DFT results

[PBEsol] PdNi7Si8 (space group Cm), +2% biaxial strain in the (010) plane: volume = 12.3 Å³ per atom
[PBEsol] La2CuSn6 (space group Amm2), +3% biaxial strain in the (001) plane: volume = 27.2 Å³ per atom
[PET-OMat-S (machine-learned potential)] tetragonal Sn4AgAu (space group P4/mmm): volume = 26.1 Å³ per atom
[SevenNet-0 (machine-learned potential)] Au2InBi2 (space group P21/m), +0.8% biaxial strain in the (100) plane (remark: doubtful: it relaxed to a cell whose proportions differ from the given one's by over 8%): volume = 27.0 Å³ per atom
[r2SCAN+D3(BJ)] rhombohedral yttrium oxyiodide (YOI) (space group R-3m), (0001) biaxial strain, ε = -1.2%: volume = 23.0 Å³ per atom
[PBEsol] orthorhombic TiVSi4 (space group F222), (001) biaxial strain, ε = +3%: volume = 13.7 Å³ per atom
[r2SCAN+D3(BJ)] monoclinic C12H9NOS2 (space group P21/c), pressure: 1 GPa (remark: doubtful: the cell isn't fully relaxed): volume = 10.0 Å³ per atom [experiment: C12H9NOS2 (P21/c) at ambient pressure: volume = 11.04 Å³/atom (100 K, diffraction)]
[rigid-ion Morse (force field)] cubic BST50 (BaSrTi2O6) (space group Fm-3m): volume = 12.5 Å³ per atom